We ran DFT (PBE) on AlIn2GaO6 in R3 (using the ScIn2GaO6 cell parameters) and found that its theoretical direct gap Eg,dir is 1.549 eV.
When MnFePtNi5 in Pmmm is calculated with MACE-MPA-0 (machine-learned potential), the incompressibility is 202 GPa.
Measurements on AlAs (F-43m) find a highest zone-centre phonon of 363 cm⁻¹ (zinc blende, Raman). When zinc blende AlAs is calculated with LAK (remark: without LO-TO splitting), the maximum zone-center phonon frequency (no LO-TO splitting) is 363 cm^-1.
Experimentally, TlBiS2 (R-3m) has a = 4.15 Å (rhombohedral, hexagonal axes). When TlBiS2 in R-3m is calculated with r2SCAN meta-GGA, the lattice constant a is 4.121 Å, the unit-cell edge length c is 22.27 Å, the density ρ is 7.261 g/cm^3 and the average nearest-neighbor distance is 2.937 Å.